With r2SCAN+U, we obtain for Rb2CoPdF6 in C2/m, monoclinic a volume per atom of 15.8 Å³/atom.
With r2SCAN meta-GGA, we obtain for BaTl in Pm-3m, cubic a volume per atom of 38.7 Å³/atom.
With r2SCAN meta-GGA, we obtain for RbCr3O8 in C2/m a volume per atom of 15.6 Å³/atom.
Calculations on RbLuS2 in P-3m1 with r2SCAN+rVV10 yield a volume per atom of 26.0 Å³/atom. When RbLuS2 (R-3m) is measured, the volume is 26.25 Å³/atom (293 K, diffraction).
With r2SCAN meta-GGA, we obtain for BeB3O5F in Pc, monoclinic a volume per atom of 7.9 Å³/atom.
With r2SCAN meta-GGA, we obtain for HfMn2Si2 in I4/mmm a volume per atom of 14.2 Å³/atom.
Calculations on BaSi3 in P63/mmc, hexagonal with r2SCAN meta-GGA yield a volume per atom of 23.4 Å³/atom.
With DFT (PBE), we obtain for AgBiS2 in I41/amd, tetragonal a volume per atom of 22.9 Å³/atom. In experiments on AgBiS2 (P-3m1), the volume is 22.79 Å³/atom (diffraction).
With r2SCAN+D4, we obtain for LiAlSi2O6 in I-42d, tetragonal a volume per atom of 12.0 Å³/atom. Experiment gives LiAlSi2O6 (C2/c) a volume of 9.71 Å³/atom (54 K, diffraction).
Calculations on Nb5NiAuGa in Fmmm with r2SCAN meta-GGA yield a volume per atom of 16.7 Å³/atom.
Calculations on W5Ge2B in I4/mcm, tetragonal with r2SCAN meta-GGA yield a volume per atom of 14.1 Å³/atom.
Calculations on LaMnC2 in Pmc21 with r2SCAN meta-GGA yield a volume per atom of 14.7 Å³/atom.
With r2SCAN meta-GGA, we obtain for CsMgSb in P63/mmc, hexagonal a volume per atom of 41.2 Å³/atom.
Calculations on CuBS2 in C222, orthorhombic with r2SCANh yield a volume per atom of 14.1 Å³/atom.
With r2SCAN meta-GGA, we obtain for SrPdGe in P213, cubic a volume per atom of 24.3 Å³/atom.
Calculations on MgH2P2O5 in P-4 with DFT (PBE) yield a volume per atom of 21.3 Å³/atom.
Calculations on Eu(N3)F in Cmcm, orthorhombic with r2SCAN meta-GGA yield a volume per atom of 16.2 Å³/atom.
Calculations on ScIBr in P21/m, monoclinic with r2SCAN+rVV10 yield a volume per atom of 31.1 Å³/atom.
Calculations on Pr2Pd6B in Fm-3m, cubic with r2SCAN+rVV10 yield a volume per atom of 17.0 Å³/atom.
With rev-vdW-DF2, we obtain for Rb2GeBr6 in Fm-3m a volume per atom of 31.5 Å³/atom.
With r2SCAN meta-GGA, we obtain for Dy2O3 in P-3m1, trigonal a volume per atom of 13.5 Å³/atom. When Dy2O3 (Ia-3) is measured, the volume is 15.01 Å³/atom (diffraction).
With r2SCAN meta-GGA, we obtain for NaHfON in R3m, rhombohedral a volume per atom of 12.5 Å³/atom.
Calculations on cotunnite (PbCl2) in Pnma, orthorhombic with HSEsol yield a volume per atom of 25.8 Å³/atom. In the lab, it shows a volume of 25.91 Å³/atom (diffraction).
With r2SCAN+U, we obtain for Rb2LiMoF6 in Fm-3m, cubic a volume per atom of 14.5 Å³/atom.